In3GaSe3S [#6], isolated sheet, number of layers: 2 | r2SCAN+D3(BJ) | cleavage energy 0.27 J/m2
ZrTiGeSi3 [#5], (100) facet, d_slab = 6.6 Å | DFT (r2SCAN) | work function 4.11 eV
MoB4 [Immm], (110) surface, 10.1 Å film | DFT (PBEsol) | surface energy 2.29 J/m2
ordered NaBr0.5Cl0.5 [#123] | DFT (PBEsol) | lattice constant a 4.081 Å | lattice constant c 5.766 Å | density 2.789 g/cm³ | mean distance to the nearest neighbour 2.883 Å | shortest distance between two atoms 2.883 Å
Ti2FeCoO6 [#146] | DFT (PBE) | formation energy -2.19 eV/atom
Ta2ReRu [#225], (110) facet, d_slab = 4.5 Å | DFT (PBE) | theoretical band gap 0.00 eV
YFe3 [#166] | rSCAN | density of states within about 0.4 eV of the Fermi level 0.765 states/eV per atom | spin polarisation near the Fermi level -49.83 % | largest spin moment on one atom 2.478 μB; vs experiment: ordered moment = 1.77 μB (polycrystal, for Fe, 2 K, mean over Fe sites)
InCr3O4Cl4 [#42], isolated sheet, number of layers: 2 | rev-vdW-DF2 (remark: doubtful) | electron affinity 4.80 eV
Zn3S2Se [P3m1], P substituting for S (site 2 of 2), 1 in 8 | DFT (PBE) (remark: doubtful) | net spin moment of the cell 0.222 μB | largest spin moment on one atom 0.073 μB
MgCdTe2 [R3m], Ga substituting for Mg, under +0.75% of biaxial strain in the (0001) plane ({111} on the underlying cubic axes), 1 in 7 | mBJ | net spin moment of the cell 0.937 μB | largest spin moment on one atom 0.252 μB
PbF2 [#19], (001) facet, d_slab = 12.1 Å | HSEsol | ionization energy 7.45 eV
GeSi2C2Sn [P3m1] | DFT (LDA) | density of states within about 0.4 eV of the Fermi level 0.116 states/eV per atom